RuCo4Ga3 in P4/mmm was studied in DFT (PBEsol), where its volume equals 12 Å³ per atom.
Within LC-ωPBE, post-perovskite magnesium metasilicate (at 3 GPa) is found to have a calculated band gap of 13.4 eV. Experimentally, MgSiO3 (enstatite, Pbca) at ambient pressure has a band gap of 8.8 eV (300 K, normal-incidence specular reflectance).
Cu2CoAlO4 in No. 164 was studied in DFT (PBEsol), where its hole mass (harmonic mean over directions) equals 3.617 m_e.
Pb3Cd2Se5 in R-3m (+1% uniaxial strain along [11-20]) was studied in DFT (PBEsol), where its energy relative to the unstrained cell equals 0.432 meV/atom and its uniaxial stress, positive in tension equals 0.582 GPa.
C2H6Hg in No. 14 was studied in rVV10, where its calculated band gap equals 3.9 eV.
Within PBEsol+SOC, D019 Fe3Ga in P63/mmc (spins parallel) is found to have a magnetic moment of 1.6 μB per atom.
Within DFT (r2SCAN), ZrCo5 in No. 65 (remark: doubtful) is found to have a shear modulus (Hill average) of 71.68 GPa, a Young's modulus (Hill average) of 189.3 GPa, an energy relative to the F-43m structure of 92.42 meV/atom, a Poisson's ratio (Hill average) of 0.321, a longitudinal speed of sound in a polycrystal of 5.611 km/s and a transverse speed of sound in a polycrystal of 2.884 km/s.
Ni4Cu3 in I4/mmm was studied in DFT (PBEsol) (remark: without LO-TO splitting), where its highest zone-center phonon equals 271 cm⁻¹.
Within DFT (PBEsol), Sn2SiGe5C2 in No. 8 is found to have a volume of 19 Å³ per atom.
Hg4S3Se in P3m1 was studied in SevenNet-l3i5 (machine-learned potential) (remark: without LO-TO splitting), where its highest zone-center phonon equals 260 cm⁻¹.
AuGaSe2 in No. 166 was studied in DFT (PBEsol), where its formation energy equals -0.2 eV per atom.
Fe5RhCu2 in No. 139 was studied in MACE-MPA-0 (machine-learned potential) (remark: without LO-TO splitting), where its highest zone-center phonon equals 272 cm⁻¹.
RbK2Cu3P2 in R-3m (+2.25% uniaxial strain along [11-20]) was studied in r2SCAN+rVV10, where its hole mass (harmonic mean over directions) equals 0.741 m_e, its energy relative to the unstrained cell equals 1.191 meV/atom and its uniaxial stress, positive in tension equals 0.726 GPa.
Within SevenNet-l3i5+D3(BJ) (machine-learned potential), C22H18O2 in P-1 (at 3 GPa) is found to have a volume of 8 Å³ per atom. Experiment gives C22H18O2 (P-1) at ambient pressure a volume of 9.35 Å³/atom (100 K, diffraction).
BaSiBr6 in No. 225 was studied in DFT (PBEsol), where its static dielectric constant equals 10.
Co2NiIn3 in No. 139 (I4/mmm order with 67% unlike pairs) was studied in DFT (r2SCAN), where its density of states within about 0.4 eV of the Fermi level equals 0.432 states/eV per atom, its spin polarisation near the Fermi level equals -23.60 % and its largest spin moment on one atom equals 1.233 μB.
Within rMGGAC, CoNiCu in No. 129 is found to have a calculated band gap of 0.0 eV.
Within hybrid DFT (HSE06), K3NbO4 in No. 121 is found to have a calculated band gap of 5.1 eV.
CrWN2 in No. 25 (+0.8% biaxial strain in the (001) plane) was studied in DFT (PBEsol), where its density of states within about 0.2 eV of the Fermi level equals 0.624 states/eV per atom, its mean Fermi velocity equals 3.416 10⁵ m/s, its energy relative to the unstrained cell equals 2.944 meV/atom and its mean in-plane stress, positive in tension equals 6.856 GPa.
Within DFT (PBEsol), Ca3Ta2O3Se4 in No. 173 (on the lattice of Ca3Ta2O3S4) (remark: doubtful: the average over energy may be far from the value at the Fermi level itself, and can even change the other way) is found to have a density of states within about 0.4 eV of the Fermi level of 0.265 states/eV per atom.
CrRh2Sn in No. 225 was studied in PBEsol+SOC, where its density of states within about 0.2 eV of the Fermi level equals 0.732 states/eV per atom, its largest spin moment on one atom equals 3.015 μB and its largest orbital moment on one atom, in size equals 0.015 μB.
Within hybrid DFT (HSE06), Na2CuSnCl6 in No. 146 (at 2 GPa) is found to have a density of states within about 0.2 eV of the Fermi level of 0.178 states/eV per atom.
Cs3Rb2CuBiSb in No. 160 (at 4 GPa) was studied in DFT (PBEsol), where its electron effective mass equals 0.44 electron masses.
Within r2SCAN+D3(BJ), ZrSn2S4Se2 in C2/m is found to have a formation energy of -0.9 eV per atom.